We ran PBE on NiPd (space group P-3m1) (4 + 4 superlattice) and found that its enthalpy of formation is 0.09 eV/atom.

When Zr2Ti2NbWN6 (space group P3m1) (1 + 1 superlattice) is calculated with RPBE (remark: doubtful: it includes the strain energy of another functional's geometry), the enthalpy of formation is -1.28 eV/atom.

We ran RPBE on LiAu3 (space group P63/mmc, #194) (remark: doubtful: it includes the strain energy of another functional's geometry) and found that its enthalpy of formation is -0.30 eV/atom.

We ran r²SCAN on Hf6AlSn (space group Pm-3, #200) and found that its enthalpy of formation is -0.19 eV/atom.

We ran PET-OMat-S (machine-learned potential) on Ta2TiWC2N2 (space group P3m1, #156) (2/2 SL) and found that its enthalpy of formation is -0.59 eV/atom.

When Fe2Co3Pt3 (space group P-4m2, #115) is calculated with PBEsol (remark: doubtful: it includes the strain energy of another functional's geometry), the enthalpy of formation is -0.11 eV/atom.

When Pb2HfZrO6 (space group P4mm) (2 + 2 superlattice) is calculated with SevenNet-l3i5+D3(BJ) (machine-learned potential), the enthalpy of formation is -2.55 eV/atom.

When Pb2CSi (space group R3m, #160) is calculated with optB88-vdW (remark: doubtful: it includes the strain energy of another functional's geometry), the enthalpy of formation is 1.12 eV/atom.

We ran r²SCAN on Pd4SiGe3 (space group Pm) and found that its enthalpy of formation is -0.45 eV/atom.

We ran PET-MAD-S 1.6 (machine-learned potential) on Cd4BiAsCl2 (space group P3m1, #156) (1/1 SL) and found that its enthalpy of formation is -0.41 eV/atom.

When C15 HfCo2 (space group Fd-3m, #227) is calculated with PBE, the enthalpy of formation is -0.34 eV/atom. When it is measured, the formation enthalpy is -118 kJ/mol (by direct synthesis calorimetry).

We ran optB88-vdW on NbMoSe2S2 (space group P-6m2, #187) (2/2 SL) (remark: doubtful: it includes the strain energy of another functional's geometry) and found that its enthalpy of formation is -0.95 eV/atom.

We ran PBE on Y3SiGeF (space group P-4m2) (2 + 2 superlattice) and found that its enthalpy of formation is -1.27 eV/atom.

When AlZnFe2Co4 (space group P4/mmm, #123) (2/2 SL) is calculated with SevenNet-0 (machine-learned potential), the enthalpy of formation is -0.18 eV/atom.

We ran PET-OMat-S (machine-learned potential) on HfGeSi4C6 (space group P3m1) (1 + 1 superlattice) and found that its enthalpy of formation is -0.05 eV/atom.

We ran PBEsol on Fe2NiPtB4 (space group Pm, #6) (2/2 SL) and found that its enthalpy of formation is -0.28 eV/atom.

We ran LAK on Ni2SnBi (space group P-3m1, #164) (4/4 SL) (remark: doubtful: it includes the strain energy of another functional's geometry) and found that its enthalpy of formation is 0.12 eV/atom.

We ran SevenNet-l3i5 (machine-learned potential) on Rb2NaAuO (space group P4/mmm, #123) and found that its enthalpy of formation is -0.74 eV/atom.

When Ta2MoWCN (space group P2/m, #10) (2/2 SL) is calculated with SCAN (remark: doubtful: it includes the strain energy of another functional's geometry), the enthalpy of formation is -0.41 eV/atom.

We ran LAK on α-CsSnI3 (space group Pm-3m, #221) (remark: doubtful: it includes the strain energy of another functional's geometry) and found that its enthalpy of formation is -1.17 eV/atom.

We ran PBEsol on ordered AlSb0.5As0.5 (space group P-4m2, #115) (3/3 SL) and found that its enthalpy of formation is -0.24 eV/atom.

We ran PBEsol on chalcopyrite AgAlSe2 and found that its enthalpy of formation is -0.57 eV/atom.

When PdPtAu2 (space group P-6m2) (4 + 4 superlattice) is calculated with PBEsol, the enthalpy of formation is 0.01 eV/atom.

When Mo2W2S4Se3Te (space group Pm, #6) (1/1 SL) is calculated with PET-OMAD-S+D3(BJ) (machine-learned potential), the enthalpy of formation is -0.79 eV/atom.